Simulation summary

MgMn₂Hg₂Te₅ (No. 44) / PBEsol+SOC (remark: not the ground state) / maximum local spin moment 4.281 μ_B / maximum absolute local orbital moment 0.028 μ_B
NiAgC₄N₄ (No. 63) / r2SCAN+rVV10 / maximum local spin moment 0.564 μ_B
Cd₂Mn₃SSe₄ (No. 160), constrained to the Cd₂Zn₃SSe₄ lattice / r2SCAN / maximum local spin moment 4.470 μ_B
VTe2 (P-6m2), +1% biaxial strain in the (0001) plane / SOGGA / maximum local spin moment 0.963 μ_B
CaReF₆ (No. 148), ε_biax = +2% in the (112̄0) plane, all other strains zero / LDA / maximum local spin moment 2.436 μ_B
BaRuAsO₆ (No. 149) / GAM (remark: not the ground state) / maximum local spin moment 2.003 μ_B
Ba2ZrMnO6 (Fm-3m) / HSE06 (remark: not the ground state) / maximum local spin moment 2.766 μ_B
MnTe (No. 119) / DD-r2SCANH / maximum local spin moment 4.600 μ_B; vs measured: MnTe (P63/mmc): ordered moment = 4.62 μB (for Mn, at 2 K, by neutron diffraction, on a single crystal)
MnSe (No. 26), constrained to the MnS lattice / PBEsol / maximum local spin moment 3.604 μ_B
CoAlF5 (Immm) / r2SCAN / maximum local spin moment 2.678 μ_B
CaMgVI₆ (No. 149) / HSE06+D3 / maximum local spin moment 2.676 μ_B
Cs₂CoClF₅ (No. 107) / WC / maximum local spin moment 0.829 μ_B
Fr₂MoCuI₆ (No. 225), pressurized to 1.5 GPa / BEEF-vdW (remark: not the ground state) / maximum local spin moment 2.511 μ_B
Gd₂Si₂O₇ (No. 12), under biaxial strain of +1.5% in the (100) plane / DD-RSH-CAM / maximum local spin moment 6.983 μ_B
Ca₂VO₃ (No. 71), -1.6% strain applied along the [010] axis / HLE16 / maximum local spin moment 2.873 μ_B
NaMoAl₂F₆ (No. 225) / optB86b-vdW / maximum local spin moment 2.563 μ_B